Sc8In2AlGa [Imm2]
functional: MACE-MPA-0 (machine-learned potential)
bulk modulus: 68 GPa

Zn2SnSe4 [I-42m], indium on the tin site (In_Sn), 1 out of 5
functional: r2SCAN
lattice constant a: 5.656 Å
lattice constant c: 11.23 Å
mean distance from the doped site to its 4 nearest neighbours: 2.595 Å
change in volume per atom: -0.689 %

BaLaCuS3 [P21/m]
functional: HSE06
calculated smallest direct gap: 1.780 eV

(100) Nb5In2 surface [C2/m], film 9.9 angstroms in thickness
functional: PBEsol
surface energy: 2.08 J/m2

MgCuIn4 [I4/mcm], Cd substituting for Mg, 1 in 4
functional: r2SCAN
lattice constant a: 6.929 Å
lattice constant c: 11.12 Å
mean distance from the doped site to its 10 nearest neighbours: 3.010 Å
change in volume per atom: 0.317 %

(001) In2Te surface [C2/m], film 18.5 angstroms in thickness
functional: r2SCAN
density of states within about 0.2 eV of the Fermi level: 0.306 states/eV per atom

Ti4ZnN2 [Cmcm], neutral titanium vacancy (V_Ti) (4-fold site), 42 atoms/cell
functional: HSE06
density of states within about 0.4 eV of the Fermi level: 0.350 states/eV per atom

InGa5N5As [Cm], neutral copper interstitial (Cu_i), relative to the pure elements, supercell of 36 atoms
functional: r2SCAN
formation energy: 2.62 eV

(100) Sr2Au2Al surface [Fdd2], film 5.4 angstroms in thickness
functional: HSE06
work function: 2.82 eV

Y6In2CO [Fm-3m], neutral C interstitial, 30-atom cell, from the pure elements
functional: HSE06
remark: doubtful: it includes the strain energy of another functional's geometry
formation energy: 0.88 eV

Cs2ThI2Br4 [I4/mmm]
functional: r2SCAN
volume: 43.8 Å³/atom

AgInSe2O8 [C2/m], F substituting for O (site 2 of 3), 1 in 32
functional: r2SCAN
net spin moment of the cell: 1 μB
largest spin moment on one atom: 0.395 μB

Ti4NbGe3 [I4/mcm]
functional: PET-MAD-S 1.6 (machine-learned potential)
shear modulus (Hill average): 62.11 GPa
Young's modulus (Hill average): 159.6 GPa
elastic constant C11: 256.4 GPa
elastic constant C12: 76.56 GPa
elastic constant C13: 64.63 GPa
elastic constant C33: 199.1 GPa

(100) Cs2SnBr4I2 surface [I4/mmm], film 11.9 angstroms in thickness
functional: r2SCAN
electron affinity: 5.13 eV

GaAlSb2 [C222], As substituting for Sb, 1 in 16
functional: r2SCAN
remark: doubtful: the cells may differ in a second way, such as a distortion that only some of them made, so their differences needn't come from the stated change
lattice constant a: 3.164 Å
mean distance from the doped site to its 6 nearest neighbours: 2.814 Å
change in volume per atom: -1.280 %

LiZrCu4 [F-43m]
functional: MACE-MPA-0 (machine-learned potential)
formation energy: -0.11 eV/atom

Co3Pt5 [P4/mmm], palladium on the platinum site (Pd_Pt) (site 3 of 3), x_Pd = 5%
functional: r2SCAN
density of states within about 0.4 eV of the Fermi level: 0.782 states/eV per atom
spin polarisation near the Fermi level: -50.85 %
net spin moment of the cell: 31.53 μB
largest spin moment on one atom: 2.232 μB

V3Se [Pm-3n]
functional: r2SCAN
bulk modulus: 192 GPa

chalcopyrite ZnSiAs2 [I-42d], Sn substituting for Si, 1 in 8
functional: r2SCAN
calculated widest gap near the Fermi level: 1.425 eV
calculated gap between filled and empty levels: 1.425 eV
lab value: undoped ZnSiAs2 (I-42d): band gap 1.7 eV

IrNiSi [P4/nmm], (001) surface, 11.9 Å film
functional: LDA
work function: 5.47 eV

AgAu5Zn3Ga6 [P31m], intermediate defect pair
functional: r2SCAN
remark: doubtful: the cell, or its vacuum, may be too small for this result
interaction energy of the pair (negative for attraction): -0.019 eV

CoPdAu2In [P3m1], neutral cobalt antisite on the gold site (Co_Au) (8-fold site), relative to the pure elements, supercell of 30 atoms
functional: OFR2
remark: doubtful: it includes the strain energy of another functional's geometry
formation energy: 1.28 eV

Li2MgRuO4 [P2/m], neutral oxygen vacancy (V_O) (next to 3 Li, 1 Mg and 2 Ru), relative to the pure elements, supercell of 32 atoms
functional: HSE06
remark: doubtful: it includes the strain energy of another functional's geometry
formation energy: 4.25 eV

Cs3ReO5 [Cmcm], sulfur on the oxygen site (S_O) (site 3 of 3), 1 out of 20
functional: HSE06
calculated widest gap near the Fermi level: 3.186 eV
calculated gap between filled and empty levels: 3.186 eV

(001) Ti5Ru6As surface [Immm], film 6.4 angstroms in thickness
functional: HSE06
calculated band gap: 0.00 eV

(010) ordered AlAs0.5Sb0.5 surface [Pmc21], film 14.4 angstroms in thickness
functional: r2SCAN
electron affinity: 3.97 eV

(100) InAlPAs surface [Pmn21], film 10.2 angstroms in thickness
functional: r2SCAN
calculated band gap: 1.43 eV

Rh2ZnIn5 [P42/m]
functional: HSE03
density of states within about 0.4 eV of the Fermi level: 0.284 states/eV per atom

orthorhombic TiNiSi [Pnma], neutral Ni-on-Ti antisite, 24-atom cell, from the pure elements
functional: r²SCAN+rVV10
formation energy: 2.17 eV

Fe2Pt2Ni7 [C2/m]
functional: MACE-MPA-0 (machine-learned potential)
volume: 12.1 Å³/atom

Pt5Ni [Pm]
functional: MACE-MPA-0 (machine-learned potential)
shear modulus (Hill average): 44.85 GPa
Young's modulus (Hill average): 126.2 GPa
Poisson's ratio (Hill average): 0.406
longitudinal speed of sound in a polycrystal: 3.881 km/s
transverse speed of sound in a polycrystal: 1.541 km/s
elastic Debye temperature: 210.0 K

Li2CdSiO4 [Pmn21], indium on the silicon site (In_Si), 1 out of 4
functional: SOGGA
substitution energy: 7.77 eV